Q: What does r²SCAN give for Al4Cu2Y (space group #62)?
A: The lightness (L*) is 80, the redness (a*) is 0.00, the b* is -4 and the chroma (C*_ab) is 4.

Task: estimate the r²SCAN result for tetragonal lanthanum vanadate.
Answer: shear modulus μ 34.7 GPa, Young's modulus (Y) 94.5 GPa, negative ratio of transverse to axial strain 0.36, mass per unit volume 4.62 g cm⁻³, bulk modulus 111 GPa and A_U 7.0
Experiment gives LaVO4 (I41/amd) a bulk modulus of 93 GPa (nanostructure, high-pressure XRD).